Simulation summary

GFN1-xTB (tight binding) run on W2S3Se (space group Cm), under biaxial strain of +1% in the (100) plane finished: E_strain = 2.469 meV per atom, mean biaxial stress (tension positive) = 2.229 GPa
MACE-MPA-0 (machine-learned potential) run on Cd4Zn2S3Se3 (space group P-3m1) finished: lowest optical phonon frequency at Γ (imaginary shown as negative) = -105.8 1/cm
DFT (PBE) run on β-tin nitride finished: cell volume per atom = 17 Å³/atom
DFT (PBE) run on magnesium titanate (space group R3m) finished: formation energy = -2.7 eV/atom [measured: MgTiO3 (geikielite, rhombohedral, R-3): formation enthalpy = -1573 kJ/mol (298 K)]
DFT (r2SCAN) run on AuSbTe2 (space group P3m1) finished: near-Fermi-level density of states (DOS, window half-width ≈ 0.2 eV) = 0.300 states/eV per atom
DFT (PBEsol) run on KGeI3 (space group R3m), on the lattice of TlGeI3 finished: electron effective mass = 0.17 m_0
PET-OMat-S (machine-learned potential) run on Pb2BiTaO6 (space group Amm2), under biaxial strain of -3% in the (100) plane finished: cell volume per atom = 17 Å³/atom
MACE-MPA-0 (machine-learned potential) run on manganese pyrophosphate (space group P2_1/c), under biaxial strain of -1.6% in the (001) plane (remark: not the ground state) finished: E_strain = 3.028 meV per atom, mean biaxial stress (tension positive) = -2.585 GPa
PET-OMat-S (machine-learned potential) run on TiWMoAl (space group F-43m) finished: cell volume per atom = 16 Å³/atom
PET-OMat-S (machine-learned potential) run on eta2-AlCu (space group C2/m) finished: cell volume per atom = 14 Å³/atom [measured: volume = 14.03 Å³/atom (diffraction)]
DFT (PBE) run on Hf2SiN4 (space group Cc) finished: mean distance between the hafnium site and the 4 closest atoms = 2.144 angstrom
PET-OMat-S (machine-learned potential) run on Sb2S3, sheet, +0.8% biaxial strain in its plane finished: E_strain = 0.589 meV per atom, mean in-plane stress (σxx + σyy)/2 (negative in compression) = 0.321 N/m